DFT results

* Li6CdCl8 (Fm-3m): PET-MAD-S 1.6 (machine-learned potential) longitudinal speed of sound in a polycrystal 4.658 km/s, transverse speed of sound in a polycrystal 2.701 km/s, elastic Debye temperature 337.1 K
* Cu (Fm-3m): SevenNet-0 (machine-learned potential) longitudinal speed of sound in a polycrystal 4.649 km/s, transverse speed of sound in a polycrystal 2.056 km/s, elastic Debye temperature 303.6 K [observed: longitudinal speed of sound = 4759 m/s (293 K), transverse speed of sound = 2243 m/s, or 2.243 km/s (polycrystal, unstressed, polarized parallel to later stress axis, EMAR), Debye temperature = 330 K (single crystal, from elastic constants, from literature single-crystal elastic constants)]
* In2GaAsSb2 (P3m1, trigonal): r²SCAN (remark: doubtful: the k-mesh, or the interpolation on it, may be too coarse) longitudinal speed of sound in a polycrystal 3.687 km/s, transverse speed of sound in a polycrystal 1.844 km/s, elastic Debye temperature 196.3 K
* Sr2HfPbO6 (Fm-3m, cubic): SevenNet-l3i5 (machine-learned potential) longitudinal speed of sound in a polycrystal 5.494 km/s, transverse speed of sound in a polycrystal 3.014 km/s, elastic Debye temperature 406.5 K
* fluorite-type PtAl2 (Fm-3m): PET-OMAD-S (machine-learned potential) longitudinal speed of sound in a polycrystal 4.896 km/s, transverse speed of sound in a polycrystal 2.370 km/s, elastic Debye temperature 307.9 K
* half-Heusler yttrium platinum bismuthide: MACE-MPA-0 (machine-learned potential) longitudinal speed of sound in a polycrystal 3.518 km/s, transverse speed of sound in a polycrystal 1.800 km/s, elastic Debye temperature 204.0 K [observed: Debye temperature = 222 K (single crystal, calorimetric, relaxation calorimetry)]
* purple plague (AuAl2), keeping the AuGa2 lattice: PET-OMat-S (machine-learned potential) longitudinal speed of sound in a polycrystal 3.481 km/s, transverse speed of sound in a polycrystal 1.033 km/s, elastic Debye temperature 129.5 K [observed: unstrained AuAl2 (CaF2 type, Fm-3m): Debye temperature = 297 K (calorimetric, from 1.4-4.2 K heat capacity, low-temperature calorimetry)]
* rock-salt germanium selenide (Fm-3m, cubic): WC longitudinal speed of sound in a polycrystal 4.798 km/s, transverse speed of sound in a polycrystal 2.915 km/s, elastic Debye temperature 344.4 K
* CsCl-type NiTi: PET-OMat-S (machine-learned potential) longitudinal speed of sound in a polycrystal 5.504 km/s, transverse speed of sound in a polycrystal 2.236 km/s, elastic Debye temperature 316.0 K [observed: NiTi (P21/m): Debye temperature = 356.5 K (polycrystal, calorimetric, relaxation calorimetry)]
* ZrNi3 (Pm-3m), on the lattice of TiNi3: SevenNet-l3i5 (machine-learned potential) longitudinal speed of sound in a polycrystal 6.659 km/s, transverse speed of sound in a polycrystal 2.841 km/s, elastic Debye temperature 420.9 K
* In2PAs (F-43m, cubic): PET-OMAD-S (machine-learned potential) longitudinal speed of sound in a polycrystal 4.305 km/s, transverse speed of sound in a polycrystal 2.328 km/s, elastic Debye temperature 258.6 K
* ReGe2 (I4/mmm, tetragonal): r²SCAN longitudinal speed of sound in a polycrystal 5.040 km/s, transverse speed of sound in a polycrystal 2.786 km/s, elastic Debye temperature 376.2 K
* Mg3Y2As4 (P-43m, cubic): MACE-MPA-0 (machine-learned potential) longitudinal speed of sound in a polycrystal 4.465 km/s, transverse speed of sound in a polycrystal 1.936 km/s, elastic Debye temperature 210.7 K
* SrCa (R-3m, rhombohedral): GGA-PBEsol longitudinal speed of sound in a polycrystal 3.140 km/s, transverse speed of sound in a polycrystal 1.655 km/s, elastic Debye temperature 153.8 K
* AgMo3 (Pm-3m, cubic): EAM (force field) longitudinal speed of sound in a polycrystal 4.811 km/s, transverse speed of sound in a polycrystal 2.252 km/s, elastic Debye temperature 290.6 K
* Cd2Bi2O7 (Fd-3m): MACE-MPA-0 (machine-learned potential) longitudinal speed of sound in a polycrystal 4.698 km/s, transverse speed of sound in a polycrystal 2.592 km/s, elastic Debye temperature 352.4 K